GFN1-xTB (tight binding) run on nevskite (BiSe) (space group P-3m1), -0.8% biaxial strain in the (0001) plane finished: volume = 26.6 Å³ per atom [measured: unstrained BiSe (Fm-3m): volume = 26.87 Å³/atom (diffraction)]
SevenNet-l3i5 (machine-learned potential) run on Al1 Ga3 In2 N6 (space group P3m1, trigonal) finished: volume = 13.0 Å³ per atom
r²SCAN run on CsLuC2O6 (space group C2/c), +1% uniaxial strain along [100] finished: volume = 15.3 Å³ per atom
GGA-PBE run on As1 Dy2 Fe1 Sb1 (space group Cmcm, orthorhombic) finished: volume = 22.5 Å³ per atom
r²SCAN run on Ga8 Ge1 O16 Sn1 (space group P1̄, triclinic), -1% biaxial strain in the (010) plane finished: volume = 11.2 Å³ per atom
GGA-PBEsol run on In2 N1 Sb1 (space group P4̄m2, tetragonal) finished: volume = 23.6 Å³ per atom
GFN1-xTB (tight binding) run on Sn2GeSi5 (space group Cmm2) finished: volume = 23.6 Å³ per atom
GFN1-xTB (tight binding) run on TiW6 (space group Fmmm), +2.4% biaxial strain in the (001) plane finished: volume = 17.2 Å³ per atom
PET-OMat-S (machine-learned potential) run on Ni6GaAl (space group P4/mmm), at 1.5 GPa finished: volume = 11.2 Å³ per atom
GGA-PBEsol run on Ga1 In1 Mg1 O4 (space group R3m, rhombohedral), at 7.5 GPa finished: volume = 11.2 Å³ per atom
PBE+D3(BJ) run on ScAlTe3 (space group P3m1) finished: volume = 30.2 Å³ per atom
GGA-PBEsol run on Al1 Cu2 In1 O4 (space group P3̄m1, trigonal), -2% biaxial strain in the (10-10) plane finished: volume = 11.5 Å³ per atom